{"formula": "rutile ruthenium oxide", "case": "under 9 GPa", "xc": "WC", "atomic volume [Å³/atom]": 10.1, "lab value": "RuO2 (P42/mnm) at ambient pressure: volume = 10.45 Å³/atom (diffraction)"}